With LDA, we obtain for a freestanding sheet of NbPdSe6Ta a computed Eg of 0.00 eV.
Calculations on As5Ga8Sb3 in No. 8 with HSEsol (remark: doubtful: the step to a band edge, which was taken from another method's bands, may not hold here) yield a computed Eg of 0.00 eV.
Calculations on α-Si3N4 in P31c with PBE yield a computed Eg of 4.66 eV. Experiment gives Si3N4 (P31c) an optical gap of 5.6 eV (powder, diffuse reflectance edge).
Calculations on zinc-blende TeZn with PBEsol0 yield a computed Eg of 2.65 eV. In experiments on TeZn (F-43m), the band gap is 2.25 eV (sphalerite, at Γ).
With PBE+D3(BJ), we obtain for Cd2SSe in No. 115 (uniaxial strain ∥ [100]: +2%) a computed Eg of 0.78 eV.
Calculations on Cu2ZnSnS4 in I-4 (+3% biaxial strain in the (001) plane, other dimensions held) with r2SCAN yield a computed Eg of 0.31 eV.
With PBE0, we obtain for Hf3O8Sn in No. 215 a computed Eg of 6.21 eV.
Calculations on HfO2 in No. 141 with PBE yield a computed Eg of 4.60 eV. Measurements on HfO2 (phase not stated) find a band gap of 5.6 eV (approximate, gate dielectric).
With LDA, we obtain for Ir2CoNi5Si8 in Pm (-2% uniaxial strain along [010]) a computed Eg of 0.00 eV.
Calculations on Ca2F6KRb in No. 225 with HSE06@PBE yield a computed Eg of 8.56 eV.
Calculations on B2 CoGa ((110) in-plane biaxial strain of +2%) with PBE yield a computed Eg of 0.00 eV.
With HSE06, we obtain for AlAs4GaIn2 in No. 8 a computed Eg of 1.05 eV.
With PBEsol+D3(BJ), we obtain for GaIn3P4 in No. 160 a computed Eg of 0.65 eV. Experiment gives In0.75Ga0.25P (P63mc) a band gap of 1.6 eV (nanostructure, 10 K, photoluminescence assigned to band-to-band emission).
With B3LYP, we obtain for 4H-SZn a computed Eg of 3.73 eV. As measured, SZn (P63mc) has a band gap of 3.85 eV (4H).
With PBE+SOC, we obtain for AsGaInP in No. 156 a computed Eg of 0.00 eV.
Calculations on Pb2GeSiO8 in P3m1 with PBE yield a computed Eg of 0.00 eV.